Au5Cd (R32) by r2SCAN meta-GGA => hyperbolic bandwidth 0.00 eV, C* (CIE L*C*h) 22, L* 91, a* 1, CIE b* 22, lowest plasma energy Ep over electric-field directions 7.98 eV
YC4 (Cmcm) by isotropic Eliashberg theory in r2SCAN => r2SCAN superconducting transition temperature from isotropic Eliashberg theory 0.0 K
ScMo2B4 (Immm) by r2SCAN meta-GGA => net spin moment 0.00 μB per atom
BaPtP (P2_13) by r2SCAN meta-GGA => lowest principal value of ρe-ph at 300 K from the r2SCAN functional 136.07 μΩ cm
LiZnBO3 (P-1) by r2SCAN+rVV10 => net spin moment 0.00 μB per atom
Ba2ZnP2 (Ibam) by r2SCAN+rVV10 => E_f -1.11 eV per atom
scheelite-type KTcO4 (I4_1/a) by r2SCAN meta-GGA => density ρ 3.31 g/cc, energy above the convex hull of competing phases -157 meV atom⁻¹, cohesive energy per atom 4.93 eV per atom
CoRhAl2 (Fm-3m) by r2SCAN meta-GGA => E_f -0.83 eV per atom
zinc-blende MgTe by at 0 K, r2SCAN+rVV10 => largest clamped electro-optic coefficient 1.50 pm/V, maximum clamped electro-optic figure of merit n³r 16.6 pm/V, maximum clamped n³r/ε (ε along the applied field) 2.31 pm/V
Cs4HgTeF4 (P3m1) by rev-vdW-DF2 => net spin moment 0.00 μB per atom
LiAlCl4 (P-42c) by r2SCAN+rVV10 => mean atomic volume 24.9 Å³/atom; vs experiment: LiAlCl4 (P21/c): volume 24.63 Å³/atom (diffraction)
HgSbF3 (R3m) by rev-vdW-DF2 => density ρ 5.76 g/cc, energy above the convex hull of competing phases 97 meV atom⁻¹